Crystal, Symmetry, Case, Theory, Remark, Result, lab value
Ba₂Lu₂O₅, #123, -, HSE06, -, lattice parameter a 4.311 angstrom; lattice parameter c 8.357 angstrom; mass density 7.531 g/cm3; average nearest-neighbour interatomic distance 2.306 angstrom, -
FeS, #187, at 3 GPa, PBEsol, not the ground state, lattice parameter a 3.130 angstrom; mass density 5.903 g/cm3; average nearest-neighbour interatomic distance 2.321 angstrom; minimum distance from Fe to its nearest neighbors 2.321 angstrom; maximum first-shell bond length around iron 2.321 angstrom; volumetric change -2.849 %, "FeS (troilite, P-62c) at ambient pressure: density = 4.84 g/cm³"
D022 NbNi₃, -, -1% uniaxial strain along [001], r2SCAN, -, lattice parameter a 3.618 angstrom; lattice parameter c 7.344 angstrom; mass density 9.294 g/cm3; average nearest-neighbour interatomic distance 2.558 angstrom; minimum distance from Ni to its nearest neighbors 2.558 angstrom; maximum first-shell bond length around nickel 2.577 angstrom, "unstrained NbNi3 (γ'' (body-centred tetragonal), I4/mmm): a = 3.624, c = 7.406 Å"
C₆H₆N₂O₂Te, #2, -, r2SCAN+D3(BJ), -, lattice parameter a 4.892 angstrom; unit-cell edge length b 6.164 angstrom; lattice parameter c 13.08 angstrom; mass density 2.277 g/cm3; average nearest-neighbour interatomic distance 1.184 angstrom; minimum distance from C to its nearest neighbors 1.080 angstrom, -
ordered Mg₀.₂₅Hg₀.₇₅S, #160, +0.8% biaxial strain in the (0001) plane, HSE06, -, lattice parameter a 4.186 angstrom; lattice parameter c 40.22 angstrom; mass density 6.157 g/cm3; average nearest-neighbour interatomic distance 2.530 angstrom; minimum distance from Mg to its nearest neighbors 2.453 angstrom; maximum first-shell bond length around magnesium 2.505 angstrom, -
C₄H₆N₄O₃S₂, #2, -0.5% biaxial strain in the (100) plane, r2SCAN+D3(BJ), -, lattice parameter a 5.265 angstrom; unit-cell edge length b 8.771 angstrom; lattice parameter c 9.187 angstrom; mass density 1.863 g/cm3; average nearest-neighbour interatomic distance 1.223 angstrom; minimum distance from H to its nearest neighbors 1.021 angstrom, "C4H6N4O3S2 (P-1): a = 5.318, b = 9.065, c = 9.43 Å (single crystal, single-crystal X-ray diffraction, on the paper's own axes)"
Sc4PSeS2, P2/m, +2% biaxial strain in the (100) plane, r2SCAN, -, lattice parameter a 6.399 angstrom; unit-cell edge length b 3.816 angstrom; lattice parameter c 6.684 angstrom; mass density 3.831 g/cm3; average nearest-neighbour interatomic distance 2.635 angstrom; minimum distance from Se to its nearest neighbors 2.758 angstrom, -
Na₂Bi₂O₂SSe, #35, P4mm order, r2SCAN, -, lattice parameter a 5.716 angstrom; unit-cell edge length b 5.717 angstrom; lattice parameter c 9.383 angstrom; mass density 6.574 g/cm3; average nearest-neighbour interatomic distance 2.536 angstrom, -
α-PbO2-type GeO₂, -, -, PBEsol, -, lattice parameter a 4.328 angstrom; unit-cell edge length b 5.349 angstrom; lattice parameter c 4.793 angstrom; mass density 6.264 g/cm3; average nearest-neighbour interatomic distance 1.877 angstrom, "GeO2 (amorphous, glass): density = 3.65 g/cm³"
BaCu₄As₂, #166, -0.8% biaxial strain in the (0001) plane, r2SCAN, -, lattice parameter a 4.157 angstrom; lattice parameter c 24.84 angstrom; mass density 7.252 g/cm3; average nearest-neighbour interatomic distance 2.564 angstrom; minimum distance from Cu to its nearest neighbors 2.440 angstrom; maximum first-shell bond length around copper 3.085 angstrom, "unstrained BaCu4As2 (R-3m): a = 4.234, c = 24.475 Å (diffraction)"
BaAu₂HfSe₄, #23, -, HSE06, -, lattice parameter a 6.470 angstrom; unit-cell edge length b 8.508 angstrom; lattice parameter c 8.573 angstrom; mass density 7.218 g/cm3; average nearest-neighbour interatomic distance 2.581 angstrom, -
Ba₂ScNbO₆, #38, -, PBEsol, -, lattice parameter a 8.207 angstrom; unit-cell edge length b 5.812 angstrom; lattice parameter c 5.828 angstrom; mass density 6.075 g/cm3; average nearest-neighbour interatomic distance 2.131 angstrom; minimum distance from Ba to its nearest neighbors 2.768 angstrom, -
Mg₂MnCl₆, #12, spins ferromagnetic, r2SCAN+rVV10, -, lattice parameter a 13.20 angstrom; unit-cell edge length b 3.628 angstrom; lattice parameter c 8.554 angstrom; mass density 2.646 g/cm3; average nearest-neighbour interatomic distance 2.498 angstrom; β angle of the conventional unit cell 104.3 deg, -
Nb2Co7, C2/m, +1.6% biaxial strain in the (100) plane, PBEsol, -, lattice parameter a 4.446 angstrom; unit-cell edge length b 8.087 angstrom; lattice parameter c 6.169 angstrom; mass density 9.467 g/cm3; average nearest-neighbour interatomic distance 2.344 angstrom; minimum distance from Co to its nearest neighbors 2.223 angstrom, "Nb2Co7 (C2/m): a = 4.587, b = 8.151, c = 6.222 Å (synchrotron powder X-ray diffraction, on the paper's own axes)"
Nb12MoW3, I4/mmm, -, r2SCAN, -, lattice parameter a 9.230 angstrom; lattice parameter c 6.506 angstrom; mass density 10.56 g/cm3; average nearest-neighbour interatomic distance 2.819 angstrom; minimum distance from Mo to its nearest neighbors 2.819 angstrom; maximum first-shell bond length around molybdenum 2.819 angstrom, -
Mn₂CoIn, #216, -, PBEsol, doubtful, lattice parameter a 5.958 angstrom; mass density 8.907 g/cm3; average nearest-neighbour interatomic distance 2.580 angstrom, "a = 6.142 Å (polycrystal, powder XRD)"